Calculated properties

Compound & Symmetry & Functional & Cell volume per atom [A^3/atom] & experiment \\
\hline
rhombohedral I$_8$InMn$_3$ & #166 & r2SCAN+U+rVV10 & 35 & - \\
orthorhombic Bi$_2$MgRb$_2$Sr & #26 & r2SCAN+rVV10 & 37 & - \\
BaMnP & P4/nmm & r2SCAN+rVV10 & 27 & - \\
monoclinic As$_4$NiPd$_3$Ti$_2$Zr & #6 & r²SCAN & 17 & - \\
tetragonal LaO$_2$PuTe & #107 & r²SCAN & 22 & - \\
Rb3Al2P3 & P21/m & r2SCAN+rVV10 & 27 & - \\
orthorhombic Pd$_5$Pt$_6$V & #71 & r²SCAN & 15 & - \\
rhombohedral I$_6$InNaTl$_2$ & #146 & r2SCAN+rVV10 & 40 & - \\
orthorhombic C$_4$H$_7$N$_2$O$_3$PZn & #19 & r2SCAN+rVV10 & 10 & volume = 10.21 Å³/atom (100 K, diffraction) \\
tetragonal Cs$_2$F$_5$ORbZr & #107 & r²SCAN & 21 & - \\
trigonal Cu$_2$MgO$_4$ & #156 & r²SCAN & 10 & - \\
monoclinic As$_2$BaO$_8$Sc & #12 & r²SCAN & 16 & - \\
rhombohedral CeCr$_6$S$_8$ & #148 & r²SCAN & 18 & - \\
tetragonal BaO$_{10}$ & #124 & r2SCAN+rVV10 & 15 & - \\
Rb2LiGdCl6 & Fm-3m & r2SCAN+rVV10 & 27 & - \\
monoclinic cadmium phosphorus triselenide & #12 & r2SCAN+rVV10 & 25 & - \\